DFT results

Q: What does PBE+D4 give for GaAl (R-3m) (-1% biaxial strain in the (0001) plane)?
A: The calculated energy band gap is 0.00 eV.

Task: estimate the r²SCAN result for TaVMoO8 (Cm) (-4.5% biaxial strain in the (100) plane).
Answer: calculated energy band gap 1.16 eV

Q: What does HSE06@PBE give for LaYAl<sub>2</sub>O<sub>6</sub> (R32, No. 155) (uniaxially strained by +1% along [0001])?
A: The calculated energy band gap is 6.65 eV.

Task: estimate the HSEsol result for Zr₂Sb₂TeSe (P2₁/m, monoclinic) (at 3 GPa).
Answer: calculated energy band gap 0.00 eV

Q: What does PW91 give for antiperovskite Ca<sub>3</sub>SbN (uniaxially strained by -1% along [110])?
A: The calculated energy band gap is 0.40 eV.

Task: estimate the HSE06@PBE result for ordered Ga<sub>0.75</sub>Al<sub>0.25</sub>P<sub>0.75</sub>As<sub>0.25</sub> (Cm, No. 8) ((001) biaxial strain, ε = +1.6%).
Answer: calculated energy band gap 1.99 eV

In the lab, VB2 (P6/mmm) shows a band gap of 0 eV (a metal, no gap).
Q: What does RPBE give for AlB2-type VB<sub>2</sub> (P6/mmm, No. 191)?
A: The calculated energy band gap is 0.00 eV.

Q: What does HSE give for AlBN<sub>2</sub> (P-6m2, No. 187)?
A: The calculated energy band gap is 3.65 eV.

In the lab, PtS (P42/mmc) shows an optical gap of 0.8 eV (298 K).
Q: What does HSE06@PBE give for tetragonal PtS?
A: The calculated energy band gap is 1.58 eV.

Task: estimate the revPBE result for Ti<sub>2</sub>NbTa<sub>2</sub>C<sub>5</sub> (R3m, No. 160) ((10-10) biaxial strain, ε = -0.5%).
Answer: calculated energy band gap 0.00 eV

Q: What does WC give for Pb2SnSe2Te (P3m1) (at 1.5 GPa) (remark: doubtful: the gap is so narrow that the bands may be crossed or inverted)?
A: The calculated energy band gap is 0.14 eV.

In the lab, unstrained CsPbBr2Cl (alloy, Pnma) shows a band gap of 2.59 eV.
Q: What does LDA give for CsPbBr<sub>2</sub>Cl (P4/mmm, No. 123) ((110) biaxial strain, ε = +1%)?
A: The calculated energy band gap is 1.24 eV.

Task: estimate the GGA-PBE result for CuZnSSe (P3m1) (+2% biaxial strain in the (10-10) plane, other dimensions held).
Answer: calculated energy band gap 0.00 eV

Task: estimate the HSE06@PBE result for GeSi<sub>5</sub>C<sub>6</sub> (P3m1, No. 156).
Answer: calculated energy band gap 2.67 eV

Task: estimate the PBE0@PBE result for Ga<sub>5</sub>AlAs<sub>6</sub> (P3m1, No. 156).
Answer: calculated energy band gap 1.99 eV

Task: estimate the rSCAN result for Al3AsP2 (P3m1).
Answer: calculated energy band gap 1.69 eV

Task: estimate the PBE+D3(BJ) result for ordered Hf<sub>0.5</sub>Zr<sub>0.25</sub>Ti<sub>0.25</sub>S<sub>2</sub> (P2/m, No. 10) ((001) biaxial strain, ε<sub>∥</sub> = -3%, ε<sub>⊥</sub> = 0) (remark: doubtful: the gap is so narrow that the bands may be crossed or inverted).
Answer: calculated energy band gap 0.10 eV

Q: What does PBE0@PBE give for BaSrZrPbO<sub>6</sub> (F-43m, No. 216)?
A: The calculated energy band gap is 4.86 eV.

Task: estimate the LDA result for Al5P3As2 (R3m).
Answer: calculated energy band gap 1.29 eV

As measured, BaTiO3 (tetragonal, P4mm) has a band gap of 3.2 eV (approximate).
Q: What does LDA give for BaTiO<sub>3</sub> (Amm2, No. 38)?
A: The calculated energy band gap is 2.29 eV.

Task: estimate the r²SCAN+D3(BJ) result for Ba<sub>2</sub>Pd<sub>7</sub>Hg<sub>3</sub>O<sub>14</sub> (C2/m, No. 12) (uniaxially strained by -1.2% along [001]).
Answer: calculated energy band gap 0.00 eV

Task: estimate the HSE result for rutile-type CaBr<sub>2</sub>.
Answer: calculated energy band gap 5.66 eV

Task: estimate the HSE06@PBE result for ordered Sn<sub>0.5</sub>GeSi<sub>1.5</sub>N<sub>4</sub> (Pm, No. 6) (uniaxially strained by -1% along [100]).
Answer: calculated energy band gap 3.97 eV

When V3Pt (Pm-3n) is measured, the band gap is 0 eV (a metal, no gap).
Task: estimate the LAK result for V<sub>3</sub>Pt (Pm-3n, No. 223).
Answer: calculated energy band gap 0.00 eV

When Ta2O5 (phase not stated) is measured, the band gap is 3.9 eV.
Q: What does GW (G0W0@PBE) give for Ta2O5 (Cmmm) (started as Cmmm)?
A: The calculated energy band gap is 3.41 eV.

Task: estimate the GGA-PBE result for a 2D sheet of Hf<sub>2</sub>TiSe<sub>6</sub> (uniaxial ΔL/L<sub>0</sub> = +1% along the in-plane direction orthogonal to a shortest lattice vector) (remark: doubtful: so small a gap may close between the k-points).
Answer: calculated energy band gap 0.03 eV

As measured, Lu2O3 (Ia-3) has a band gap of 5.8 eV (cubic).
Task: estimate the PW91 result for Lu<sub>2</sub>O<sub>3</sub> (Ia-3, No. 206).
Answer: calculated energy band gap 3.54 eV

Q: What does HSE06@PBE give for BaSr<sub>2</sub>P<sub>2</sub>O<sub>8</sub> (R-3m, No. 166) ((0001) biaxial strain, ε = +4.5%)?
A: The calculated energy band gap is 6.56 eV.

As measured, W0.5Mo0.5SSe (alloy, P63/mmc) has an optical gap of 1.74 eV (nanostructure, UV-Vis absorbance).
Q: What does GGA-PBE give for ordered W<sub>0.5</sub>Mo<sub>0.5</sub>SSe (P-6m2, No. 187) ((0001) biaxial strain, ε = -1.5%)?
A: The calculated energy band gap is 0.86 eV.

Q: What does GGA-PBEsol give for K2Te3 (Pnma) (+1.2% shear strain between [010] and [001])?
A: The calculated energy band gap is 0.63 eV.

Task: estimate the r²SCAN result for SnPb<sub>3</sub>Te<sub>4</sub> (R3m, No. 160).
Answer: calculated energy band gap 0.35 eV

Q: What does r²SCAN give for CsAgO (I4/mmm, No. 139)?
A: The calculated energy band gap is 1.83 eV.